DFT results

Bi2CdS4 in C2/m, cell and ions relaxed in r2SCAN+rVV10 by PBE0 → theoretical band gap 2.6 eV
Sc5Pb3 in P6_3/mcm by revTPSS → volume 24 Å³/atom [experiment: volume 23.90 Å³/atom (diffraction)]